## VGe2Sb (R3m)
rev-vdW-DF2 results
DOS near EF (about ±0.2 eV): 0.821 states/eV per atom
Fermi velocity averaged over the Fermi surface: 2.372 10⁵ m/s

## GaInCu2O4 (P-6m2)
GGA-PBE results
Hill shear modulus: 41.73 GPa
modulus of elasticity (Hill average): 113.1 GPa
elastic stiffness constant C11: 170.0 GPa
elastic stiffness constant C12: 79.36 GPa
elastic stiffness constant C13: 95.53 GPa

## AlGaSb2 (P-4m2)
RPBE results
remark: without LO-TO splitting
highest phonon wavenumber at q = 0 (without LO–TO splitting): 310 cm^-1

## LuIn3 (Pm-3m), -3.6% biaxial strain in the (001) plane
r2SCAN meta-GGA results
DOS near EF (about ±0.2 eV): 0.423 states/eV per atom
total energy per atom referenced to zero strain: 25.59 meV/atom
average in-plane normal stress (+ tensile, − compressive): -5.033 GPa

## Sn2CuAu (P3m1), -1% uniaxial strain along [0001]
r2SCAN meta-GGA results
strain averaged over the two transverse directions: 0.279 %

## lithium scandium tetrafluoride (LiScF4) (R-3m)
DFT-LDA results
volume per atom: 10.4 Å³ per atom

## NaSbSeTe, sheet, -1.2% uniaxial strain along a shortest lattice vector
r²SCAN+D3(BJ) results
computed Eg: 0.26 eV

## CdSrLi8B4O12 (P2/m)
GGA-PBE results
average distance from the Cd site to its 6 nearest neighbors: 2.369 Å

## wurtzite SiGe, -2.4% biaxial strain in the (0001) plane, other dimensions held
PET-OMat-S (machine-learned potential) results
remark: without LO-TO splitting
highest phonon wavenumber at q = 0 (without LO–TO splitting): 417 cm^-1
expt.: Si0.5Ge0.5 (diamond-type random alloy, Fd-3m): highest zone-centre phonon = 490 cm⁻¹ (film, 300 K, Raman scattering)

## Ga5AlN6 (Cm)
r2SCAN meta-GGA results
computed smallest valence-to-conduction band gap at the same k-point: 2.615 eV

## Co3Sn2S2 (R-3m)
DFT-LDA results
magnetic moment: 0.10 μ_B/atom
expt.: saturation moment per atom = 0.1314 μB (single crystal, magnetisation)

## marcasite-type RuAs2 (Pnnm), -1.5% uniaxial strain along [010]
SevenNet-l3i5 (machine-learned potential) results
lowest zone-center optical phonon frequency (negative if imaginary): 82.22 cm^-1

## WNbC2 (P4/mmm)
PET-OMat-S (machine-learned potential) results
elastic stiffness constant C44: 126.0 GPa
Voigt-Reuss-Hill Poisson ratio ν_VRH: 0.280
longitudinal sound speed in the polycrystalline material: 6.828 km/s
polycrystalline transverse sound velocity: 3.776 km/s
Debye temperature (elastic): 564.3 K

## B5N2P3 (Imm2)
GGA-PBEsol results
E_f: -0.43 eV/atom

## ZrCdCSe (P3m1), +1% uniaxial strain along [0001]
GGA-PBE results
length of lattice vector a: 4.017 Å
unit cell dimension c: 6.656 Å
theoretical density: 5.258 g/cc
average nearest-neighbor distance ⟨dNN⟩: 2.230 Å
minimum first-shell distance around Cd: 2.344 Å
largest Cd–ligand distance in the first coordination shell: 2.344 Å

## tantala (Ta2O5) (Pmmn)
HSE06 hybrid DFT results
computed smallest valence-to-conduction band gap at the same k-point: 4.099 eV
expt.: Ta2O5 (Amm2): band gap = 4.0 eV (powder, diffuse reflectance)